Y2HfO5 (yttrium hafnium oxide) (Cmcm) by DFT-HSE06 (remark: without LO-TO splitting) => highest phonon wavenumber at q = 0 (without LO–TO splitting) 719 cm⁻¹
Li2GeO3 (Cc) by DFT-r2SCAN (remark: without LO-TO splitting) => highest phonon wavenumber at q = 0 (without LO–TO splitting) 809 cm⁻¹
RbNaSc2O4 (P2/m) by r2SCAN+rVV10 (remark: without LO-TO splitting) => highest phonon wavenumber at q = 0 (without LO–TO splitting) 576 cm⁻¹
K2NbO3(OH) (P21) by DFT-r2SCAN (remark: without LO-TO splitting) => highest phonon wavenumber at q = 0 (without LO–TO splitting) 3572 cm⁻¹
Ba2CaBr3Cl3 (P-62m) by r2SCAN+rVV10 (remark: without LO-TO splitting) => highest phonon wavenumber at q = 0 (without LO–TO splitting) 185 cm⁻¹
K2Na2Se3S3 (P1) by r2SCAN+rVV10 (remark: without LO-TO splitting) => highest phonon wavenumber at q = 0 (without LO–TO splitting) 357 cm⁻¹
silver(I) iodide (F-43m) by r2SCAN+rVV10 (remark: without LO-TO splitting) => highest phonon wavenumber at q = 0 (without LO–TO splitting) 104 cm⁻¹ [experiment: AgI (P63mc): highest zone-centre phonon 112 cm⁻¹ (nanostructure, Raman scattering)]
RbNaNb2O6 (rubidium sodium niobium oxide) (R3) by r2SCAN+rVV10 (remark: without LO-TO splitting) => highest phonon wavenumber at q = 0 (without LO–TO splitting) 916 cm⁻¹
YP2O6F (C2) by DFT (LDA) (remark: without LO-TO splitting) => highest phonon wavenumber at q = 0 (without LO–TO splitting) 1277 cm⁻¹
Zr7TiO16 (P1) by DFT-r2SCAN (remark: without LO-TO splitting) => highest phonon wavenumber at q = 0 (without LO–TO splitting) 741 cm⁻¹
M-yttrium tantalate by r2SCAN+rVV10 (remark: without LO-TO splitting) => highest phonon wavenumber at q = 0 (without LO–TO splitting) 824 cm⁻¹ [experiment: highest zone-centre phonon 825 cm⁻¹ (powder, Raman at room temperature)]
sodium hydroxide (Imm2) by DFT-r2SCAN (remark: without LO-TO splitting) => highest phonon wavenumber at q = 0 (without LO–TO splitting) 3735 cm⁻¹
CaSn2N2 (P-3m1) by r2SCAN+rVV10 (remark: without LO-TO splitting) => highest phonon wavenumber at q = 0 (without LO–TO splitting) 560 cm⁻¹
BaTaNbO6 (barium tantalum niobium oxide) (Pmc21) by DFT-PBEsol (remark: without LO-TO splitting) => highest phonon wavenumber at q = 0 (without LO–TO splitting) 824 cm⁻¹
hexagonal lanthanum(III) chloride by r2SCAN+rVV10 (remark: without LO-TO splitting) => highest phonon wavenumber at q = 0 (without LO–TO splitting) 258 cm⁻¹ [experiment: highest zone-centre phonon 217 cm⁻¹ (Raman scattering)]
strontium tellurite (P21/m) by DFT-r2SCAN (remark: without LO-TO splitting) => highest phonon wavenumber at q = 0 (without LO–TO splitting) 753 cm⁻¹
beta-tellurium dioxide (Pbca) by DFT-HSE06 (remark: without LO-TO splitting) => highest phonon wavenumber at q = 0 (without LO–TO splitting) 785 cm⁻¹ [experiment: TeO2 (P41212): highest zone-centre phonon 786 cm⁻¹ (at 85 K, by Raman scattering, on a single crystal)]
Li3AuSe2 (R-3c) by r2SCAN+rVV10 (remark: without LO-TO splitting) => highest phonon wavenumber at q = 0 (without LO–TO splitting) 325 cm⁻¹
scandium(III) selenide (R-3) by DFT-r2SCAN (remark: without LO-TO splitting) => highest phonon wavenumber at q = 0 (without LO–TO splitting) 338 cm⁻¹
titania (P2/m) by DFT-r2SCAN (remark: without LO-TO splitting) => highest phonon wavenumber at q = 0 (without LO–TO splitting) 887 cm⁻¹ [experiment: TiO2 (rutile, P42/mnm): highest zone-centre phonon 826.6 cm⁻¹ (B2g mode, Raman scattering)]
ZrGeO4 (P-421m) by DFT-PBE (remark: without LO-TO splitting) => highest phonon wavenumber at q = 0 (without LO–TO splitting) 765 cm⁻¹ [experiment: ZrGeO4 (I41/a): highest zone-centre phonon 802 cm⁻¹ (powder, Raman spectroscopy)]
CsClF4 (C2/m) by DFT-HSE06 (remark: without LO-TO splitting) => highest phonon wavenumber at q = 0 (without LO–TO splitting) 536 cm⁻¹
K3Ta(O2)4 (I-42m) by DFT-r2SCAN (remark: without LO-TO splitting) => highest phonon wavenumber at q = 0 (without LO–TO splitting) 901 cm⁻¹ [experiment: highest zone-centre phonon 833 cm⁻¹ (powder, room-temperature Raman)]
lithium indium oxide (I41/amd) by DFT-r2SCAN (remark: without LO-TO splitting) => highest phonon wavenumber at q = 0 (without LO–TO splitting) 562 cm⁻¹